{"formula": "trirutile cobalt antimonate", "xc": "r2SCAN+rVV10", "atomic volume [A^3/atom]": 11.2, "lab value": "volume = 11.14 Å³/atom (diffraction)"}
{"formula": "CrF2", "sg": "P21/c", "xc": "MS2", "atomic volume [A^3/atom]": 13.2, "lab value": "volume = 12.96 Å³/atom (diffraction)"}